According to PET-OMAD-S (machine-learned potential), In4Au (space group C2/m, monoclinic) (ε_biax = +1% in the (100) plane) has an energy relative to the unstrained structure of 0.639 meV/atom and an average in-plane stress (tensile positive) of 0.405 GPa. According to GGA-PBEsol, Al2Sc (space group Fd-3m, cubic) (at the lattice parameters of ErAl2) has a compression modulus of 59 GPa. According to GGA-PBEsol, ordered Sn0.2Si0.3Ge0.5 (space group R3m, rhombohedral) ([010]–[001] shear strain: +6.75%) has a calculated band gap of 0.0 eV. According to vdW-DF-C09, B3 ZnO has an aggregate compressional wave velocity VP of 5.614 km s⁻¹, a transverse sound velocity vt of the polycrystalline aggregate of 2.024 km s⁻¹ and a ΘD (elastic) of 300.6 K. Experimentally, ZnO (hexagonal, point group 6mm, P63mc) has a longitudinal speed of sound of 6400 m/s (single crystal, extensional mode). Experimentally, ZnO (wurtzite, P63mc) has a transverse speed of sound of 2.857 km/s (single crystal, 298 K, Hill average from single-crystal constants, ultrasonic pulse) and a Debye temperature of 416 K (extrapolated to 0 K). According to GGA-PBEsol, Te2GeO6 (space group P2_1/c, monoclinic) has a calculated band gap of 3.6 eV. According to GFN1-xTB (tight binding), In3P2As (space group I-4m2, tetragonal) (ε_biax = -1.6% in the (100) plane) has an energy relative to the unstrained structure of 4.170 meV/atom and an average in-plane stress (tensile positive) of -1.551 GPa. According to GGA-PBEsol, a free-standing 2D crystal of ordered NbS0.5Se1.5 (at the lattice parameters of Re2SSe3) has a DOS near EF (about ±0.2 eV) of 0.935 states/eV per atom. According to RPBE, ordered Ga0.5Al0.5Bi (space group P-4m2, tetragonal) (remark: without LO-TO splitting) has a highest-frequency Γ mode without LO–TO splitting of 271 1/cm. At the r2SCAN meta-GGA level, a sheet of Pb2SSe (+2% uniaxial strain in its plane, at right angles to a shortest lattice vector) (remark: doubtful) shows an IP of 4.6 eV. At the HSE06 hybrid DFT level, a sheet of BiCl3 shows an IP of 8.4 eV. According to GGA-PBEsol, ZrNbN2 (space group Pmm2) has a DOS near EF (about ±0.2 eV) of 0.523 states/eV per atom and a Fermi-surface average of vF of 3.359 10⁵ m/s. At the PET-MAD-S 1.6+D3(BJ) (machine-learned potential) level, ZnSe (space group P4/nmm, tetragonal) (ε_biax = -1.5% in the (001) plane) shows an energy relative to the unstrained structure of 2.169 meV/atom and an average in-plane stress (tensile positive) of -1.076 GPa. At the GGA-PBE level, Al4As3Sb (space group R3m) (+2% biaxial strain in the (0001) plane) shows an atomic volume of 26 Å3/atom. At the PBE+D3(BJ) level, ordered W0.75Mo0.25S2 (space group P-6m2, hexagonal) (+1% uniaxial deformation along [1-100], cell otherwise fixed) shows an energy relative to the unstrained structure of 1.315 meV/atom and a uniaxial stress σ (positive in tension) of 2.393 GPa. At the HSE06 hybrid DFT level, ordered In0.75Ga0.25N (space group P3m1, trigonal) (ε_biax = +1% in the (0001) plane) shows a calculated band gap of 1.0 eV. According to r2SCAN meta-GGA, GeZr3O8 (space group I4/mmm, tetragonal) has a density ρ of 6.224 g/cm³, a nearest-neighbor distance averaged over all atoms of 2.134 Å, an a-axis length of 5.023 Å, a lattice constant c of 10.03 Å and an average of the 8 shortest interatomic distances from the Ge site of 2.114 Å. At the GGA-PBEsol level, W2CdMgO6 (space group Pmn2_1, orthorhombic) shows a DOS near EF (about ±0.4 eV) of 0.363 states/eV per atom. At the r2SCAN meta-GGA level, ordered Ge0.5Si0.5O2 (space group F-43m, cubic) shows an atomic volume of 19 Å3/atom. According to GGA-PBE, Al2Y (space group Fd-3m, cubic) has an a-axis length of 7.874 Å, a density ρ of 3.888 g/cm³ and a nearest-neighbor distance averaged over all atoms of 2.944 Å. Experimentally, Al2Y (Fd-3m) has a = 7.864 Å (X-ray diffraction) and a density of 3.933 g/cm³ (X-ray density). At the PBE+rVV10L level, Co8WTaTi2 (space group P3m1, trigonal) shows a DOS near EF (about ±0.4 eV) of 1.492 states/eV per atom, a spin polarization near the Fermi level of -8.95 % and a largest single-site spin moment (m_max) of 0.891 μB. At the SevenNet-0 (machine-learned potential) level, NbAlO4 (space group Pbcn, orthorhombic) ((001) in-plane biaxial strain of +2.4%, no out-of-plane cell relaxation) shows an energy relative to the unstrained structure of 17.93 meV/atom and an average in-plane stress (tensile positive) of 10.90 GPa. According to PET-OMat-S (machine-learned potential), CSi7 (space group Cm, monoclinic) (ε_biax = -0.75% in the (001) plane) has an energy relative to the unstrained structure of 1.147 meV/atom and an average in-plane stress (tensile positive) of -1.417 GPa. According to DFT-LDA, BiSbSe2Te (space group R3m, rhombohedral) has a lowest optical phonon frequency at Γ (imaginary shown as negative) of 52.38 1/cm. According to r2SCAN meta-GGA, ordered In0.5Al1.5O3 (space group Cm, monoclinic) has an atomic volume of 11 Å3/atom.